CdI2-type silicon(IV) sulfide (shear strain of +1.2% between the [11-20] and [0001] directions) was studied in DD-r2SCANH, where its calculated band gap Eg equals 2.51 eV.
Within DFT-LDA, PdV₂C (space group R3m, rhombohedral) is found to have a calculated band gap Eg of 0.00 eV.
Within HSE06 hybrid DFT, SnLa₂Se (space group R-3m, rhombohedral) is found to have a calculated band gap Eg of 0.00 eV.
Ti₇Sc (space group P-6m2, hexagonal) was studied in r2SCAN meta-GGA, where its calculated band gap Eg equals 0.00 eV.
Within DFT (PBEsol), InTi₃O (space group Cmmm, orthorhombic) is found to have a calculated band gap Eg of 0.00 eV.
Within r2SCAN meta-GGA, Pt2ZnB (space group Imma) is found to have a calculated band gap Eg of 0.00 eV.
Within r2SCAN+D3(BJ), Sn₂HfS₅Se (space group Cm, monoclinic) (-4.5% axial strain in the [001] direction) is found to have a calculated band gap Eg of 0.92 eV.
Within PBEsol+U, magnesium ditantalate (MgTa₂O₆) (space group Amm2, orthorhombic) is found to have a calculated band gap Eg of 3.74 eV. As measured, MgTa2O6 (P42/mnm) has a band gap of 4.28 eV (absorption edge in optical transmission).
Ga₂Br₄ICl (space group Cm, monoclinic) was studied in DD-r2SCANH, where its calculated band gap Eg equals 4.11 eV.
Within DFT (PBEsol), In₃NaP₂Te₂ (space group P-4m2, tetragonal) is found to have a calculated band gap Eg of 0.29 eV.
MoIr (space group Cmmm) was studied in HSE06 hybrid DFT, where its calculated band gap Eg equals 0.00 eV. In the lab, MoIr (Pmma) shows a band gap of 0 eV (a metal, no gap).
Within HSE06 hybrid DFT, BaInAl2Ge (space group Imm2) is found to have a calculated band gap Eg of 0.00 eV.
Within DFT (PBEsol), AlIn₃As₃Sb (space group Pmm2, orthorhombic) (at 0.5 GPa) is found to have a calculated band gap Eg of 0.00 eV.
CoSnF6 (space group R-3) was studied in HSE06 hybrid DFT, where its calculated band gap Eg equals 3.82 eV.
SnCdCu₂SSe₃ (space group Cm, monoclinic) (+3% axial strain in the [010] direction) was studied in HSE06 hybrid DFT, where its calculated band gap Eg equals 0.75 eV.
Within HSE06 hybrid DFT, rock-salt GaTe (space group Fm-3m) (+2.25% biaxial strain in the (001) plane) is found to have a calculated band gap Eg of 0.00 eV. Measurements on unstrained GaTe (monoclinic layered, C2/m) find a band gap of 1.66 eV (photoluminescence).
TlAs (space group P4/nmm) was studied in MS-PBEl, where its calculated band gap Eg equals 0.00 eV.
CuKCs₂F₆ double perovskite (biaxial ε∥ = -2.4%, (111) plane) was studied in PBEsol+U+SOC, where its calculated band gap Eg equals 2.16 eV.
Na (space group Im-3m) (-2.25% biaxial strain in the (111) plane) was studied in rVV10, where its calculated band gap Eg equals 0.00 eV. As measured, unstrained Na (bcc, Im-3m) has a band gap of 0 eV (a metal, no gap).
Within DFT (PBEsol), NaLi3O2 (space group Pn-3m) is found to have a calculated band gap Eg of 3.81 eV.
Within TASK, Zn₃BeS₄ (space group I-42m, tetragonal) is found to have a calculated band gap Eg of 4.50 eV.
Within r2SCANh, ScAuGe (space group F-43m) (+1.6% uniaxial strain along [111]) is found to have a calculated band gap Eg of 0.63 eV.
Within r2SCAN meta-GGA, BiCu2Sn4 (space group R-3m) is found to have a calculated band gap Eg of 0.00 eV.
In₂Ba₃O₆ (space group I4/mmm, tetragonal) was studied in DSH, where its calculated band gap Eg equals 3.51 eV. In the lab, it shows a band gap of 2.8 eV (tetragonal, powder).
Within HSE06 hybrid DFT, Ga₂ZnSiAs₄ (space group I-42m, tetragonal) (biaxial ε∥ = -2%, (100) plane) is found to have a calculated band gap Eg of 1.65 eV.
indium metal (In) (space group Pm-3n, cubic) was studied in HSE06 hybrid DFT, where its calculated band gap Eg equals 0.00 eV. In the lab, In (I4/mmm) shows a band gap of 0 eV (a metal, no gap).
ZnCd₂Mg₂Te₅ (space group Imm2, orthorhombic) was studied in r2SCAN meta-GGA, where its calculated band gap Eg equals 1.85 eV.
Within PBEsol+DMFT, Al₄TiAg₃ (space group P4/mmm, tetragonal) (in the Ag₃CoAl₄ lattice) is found to have a calculated band gap Eg of 0.00 eV.
Within TM, AlGa₂P₃ (space group I-4m2, tetragonal) is found to have a calculated band gap Eg of 1.55 eV.
MgMoTeO6 (space group P312) was studied in r2SCAN meta-GGA, where its calculated band gap Eg equals 1.33 eV.
Within r2SCANh, Pt₂SSe (space group P-4m2, tetragonal) (-3% axial strain in the [110] direction) is found to have a calculated band gap Eg of 1.21 eV.
Within rev-vdW-DF2, Sn2PtS6 (space group P-31m) is found to have a calculated band gap Eg of 1.18 eV.